Calculated properties

[PBE+U] Co1 Cr3 Li3 O8 (space group #12): a-axis lattice constant = 10.11 Å, unit-cell edge length b = 5.871 Å, unit-cell parameter c = 5.907 Å, conventional-cell β = 124.8 degrees
[PBE+U] NiTeO3 (space group Pnma): a-axis lattice constant = 6.003 Å, unit-cell edge length b = 7.537 Å, unit-cell parameter c = 5.285 Å; vs lab value: a = 5.959, b = 7.503, c = 5.214 Å (neutron powder diffraction, on the paper's own axes)
[GGA-PBEsol] Bi1 Fe2 La1 O6 (space group #155), at 2.5 GPa: a-axis lattice constant = 5.435 Å, unit-cell parameter c = 12.94 Å, mass density = 8.363 g/cm3, mean nearest-neighbor separation = 2.022 Å, shortest Fe–neighbor distance in the first coordination shell = 1.922 Å, longest Fe–neighbour distance in the first coordination sphere = 1.940 Å
[GGA-PBE] Cu1 S1 (space group #131), [110] axis strained uniaxially by +1%: a-axis lattice constant = 3.502 Å, unit-cell parameter c = 5.996 Å, mass density = 4.318 g/cm3, mean nearest-neighbor separation = 2.305 Å, shortest Cu–neighbor distance in the first coordination shell = 2.305 Å, longest Cu–neighbour distance in the first coordination sphere = 2.305 Å; vs lab value: unstrained Cu1 S1 (covellite, P63/mmc): density = 4.602 g/cm³ (calculated from unit cell)